{"formula": "MnFeAuAl3", "sg": "I4/mmm, no. 139", "xc": "HSE", "remark": "doubtful: it relaxed to a cell whose proportions differ from the given one's by over 8%", "net magnetic moment μ [Bohr magnetons per atom]": 1.0}
{"formula": "ZnCrF6", "sg": "R-3, no. 148", "case": "ε_[0001] = +1.2%, uniaxial", "xc": "HISS", "net magnetic moment μ [Bohr magnetons per atom]": 0.2}
{"formula": "VSe", "sg": "P63/mmc, no. 194", "case": "(0001)-plane biaxial strain: -0.8%", "xc": "GGA-PBEsol", "remark": "not the ground state", "net magnetic moment μ [Bohr magnetons per atom]": 1.0}
{"formula": "Mg3Mn3Se4Te2", "sg": "P3m1, no. 156", "xc": "GGA-PBEsol", "remark": "not the ground state", "net magnetic moment μ [Bohr magnetons per atom]": 1.2}
{"formula": "RbCrS2", "sg": "R3m, no. 160", "case": "(10-10)-plane biaxial strain: -2%", "xc": "rVV10+U", "net magnetic moment μ [Bohr magnetons per atom]": 0.8}
{"formula": "Rb2CrF5", "sg": "P4/mmm, no. 123", "xc": "HSE", "net magnetic moment μ [Bohr magnetons per atom]": 0.0}
{"formula": "Mn2AlB2 MAB phase", "case": "(001) plane strained biaxially by +3%, remaining dimensions unchanged", "xc": "LDA", "net magnetic moment μ [Bohr magnetons per atom]": 0.2}
{"formula": "LaNiO2", "sg": "P4/mmm", "xc": "GGA-PBEsol", "remark": "doubtful", "net magnetic moment μ [Bohr magnetons per atom]": 0.0}
{"formula": "Co2GeS4", "sg": "I-42m, no. 121", "xc": "TM", "net magnetic moment μ [Bohr magnetons per atom]": 0.0}
{"formula": "W3VN4", "sg": "P3m1, no. 156", "xc": "r²SCAN", "net magnetic moment μ [Bohr magnetons per atom]": 0.1}
{"formula": "Tm2In", "sg": "P63/mmc, no. 194", "case": "external pressure of 4 GPa", "xc": "HSE", "remark": "doubtful: the cells may be in different spin or electronic states, so their differences needn't come from the stated change", "net magnetic moment μ [Bohr magnetons per atom]": 1.0}
{"formula": "NbNiCo4", "sg": "F-43m, no. 216", "case": "lattice parameters set to NbIrCo4 values", "xc": "HSEsol", "net magnetic moment μ [Bohr magnetons per atom]": 1.1}
{"formula": "Ti4NbCo", "sg": "P4/mmm, no. 123", "xc": "LDA", "net magnetic moment μ [Bohr magnetons per atom]": 0.0}
{"formula": "DyCoSi3", "sg": "I4mm", "xc": "PBEsol+SOC", "net magnetic moment μ [Bohr magnetons per atom]": 0.9}
{"formula": "CoAuCu", "sg": "P3m1, no. 156", "case": "(11-20)-plane biaxial strain: +3%", "xc": "r²SCAN+rVV10", "net magnetic moment μ [Bohr magnetons per atom]": 0.6}
{"formula": "Y2Mn4SnSi3", "sg": "Amm2", "xc": "MS-B86bl", "net magnetic moment μ [Bohr magnetons per atom]": 0.9}
{"formula": "Nd3SrN", "sg": "Pm-3m, no. 221", "xc": "HSE", "remark": "doubtful: the cells may be in different spin or electronic states, so their differences needn't come from the stated change", "net magnetic moment μ [Bohr magnetons per atom]": 2.4}
{"formula": "MoVS3Te", "sg": "P3m1, no. 156", "xc": "SCAN+rVV10", "net magnetic moment μ [Bohr magnetons per atom]": 0.2}
{"formula": "Y2Co2Te", "sg": "P-6m2, no. 187", "xc": "MN15-L", "net magnetic moment μ [Bohr magnetons per atom]": 0.5}
{"formula": "CoPdCu2N", "sg": "P4/mmm, no. 123", "case": "(001)-plane biaxial strain: -1.5%", "xc": "GGA-PBEsol", "net magnetic moment μ [Bohr magnetons per atom]": 0.3}
{"formula": "TiCoAl2", "sg": "P4/mmm", "xc": "LDA", "net magnetic moment μ [Bohr magnetons per atom]": 0.0}
{"formula": "CoPt5", "sg": "P4/mmm, no. 123", "xc": "r²SCAN", "net magnetic moment μ [Bohr magnetons per atom]": 0.6}
{"formula": "CrIn2SbO8", "sg": "Cmmm, no. 65", "case": "lattice parameters set to MoIn2SbO8 values", "xc": "GGA-PBEsol", "net magnetic moment μ [Bohr magnetons per atom]": 0.1}
{"formula": "Fe2CoSi", "sg": "C2/m, no. 12", "xc": "LDA", "net magnetic moment μ [Bohr magnetons per atom]": 1.2, "lab value": "Fe2CoSi (inverse Heusler Xa (Hg2CuTi type), F-43m): saturation moment per atom = 1.248 μB"}
{"formula": "MnGa2S2Se2", "sg": "P1, no. 1", "xc": "TASK", "net magnetic moment μ [Bohr magnetons per atom]": 0.7}
{"formula": "FeGa", "sg": "Pm-3m, no. 221", "xc": "SCAN", "net magnetic moment μ [Bohr magnetons per atom]": 1.1}
{"formula": "ScMnRhPt", "sg": "F-43m, no. 216", "xc": "MS2", "net magnetic moment μ [Bohr magnetons per atom]": 1.2}
{"formula": "CrAu4", "sg": "C2/m, no. 12", "case": "(001)-plane biaxial strain: +1.5%", "xc": "HSE", "net magnetic moment μ [Bohr magnetons per atom]": 0.0}
{"formula": "VRuAuZn", "sg": "F-43m", "xc": "HSEsol", "net magnetic moment μ [Bohr magnetons per atom]": 0.5}
{"formula": "Ni4Au", "sg": "C2/m", "case": "on the lattice of Pt4Au", "xc": "GGA-PBEsol", "net magnetic moment μ [Bohr magnetons per atom]": 0.6}
{"formula": "MnTe", "sg": "Cmc21, no. 36", "case": "(100)-plane biaxial strain: +1.2%", "xc": "r²SCAN", "net magnetic moment μ [Bohr magnetons per atom]": 0.0}
{"formula": "MgLu2IrO6", "sg": "R-3, no. 148", "xc": "r²SCAN", "net magnetic moment μ [Bohr magnetons per atom]": 0.1}